Calculated properties

1. BaLa3PbBi in P4/nmm, tetragonal: GGA-PBE theoretical electronic band gap 0.00 eV
2. ZnWO4 (zinc tungstate) in I-4, tetragonal: rev-vdW-DF2 theoretical electronic band gap 4.68 eV
3. Rb2Al2As2O7 in R-3m: DD-r²SCANH with spin-orbit coupling theoretical electronic band gap 7.68 eV
4. Ir6P in P4/mmm, tetragonal: GGA-PBE theoretical electronic band gap 0.00 eV
5. Rb2Sn2O3 in R-3m: DD-r²SCANH with spin-orbit coupling theoretical electronic band gap 2.27 eV
6. germanium-I: HSE theoretical electronic band gap 0.81 eV
7. LiAgO in I4/mmm: DD-r²SCANH with spin-orbit coupling theoretical electronic band gap 2.92 eV
8. BiZr2F11 in Ibam, orthorhombic: HSE theoretical electronic band gap 6.62 eV
9. ScCu2 in I4/mmm, tetragonal: r²SCAN theoretical electronic band gap 0.00 eV
10. CdI2-type germanium diiodide in P-3m1, trigonal: HSE06+D3 theoretical electronic band gap 2.50 eV; vs measured: band gap 2.59 eV (optical measurement)
11. KSi3P3 in Cmc2_1, orthorhombic, no spin: r²SCAN+rVV10 theoretical electronic band gap 1.27 eV
12. LaIrSn in P-62m, hexagonal: GGA-PBE theoretical electronic band gap 0.00 eV
13. Pb2PdCl6 in C2/m, monoclinic: HSE theoretical electronic band gap 2.91 eV
14. ThNF (thorium nitride fluoride) in R-3m, rhombohedral: HSE theoretical electronic band gap 3.28 eV; vs measured: band gap 3.0 eV (approximate experimental value)
15. ordered Sc0.25Ga0.75N in P3m1, trigonal: HSE theoretical electronic band gap 3.32 eV
16. BaTh2IrPt2 in Cmcm: GGA-PBE theoretical electronic band gap 0.00 eV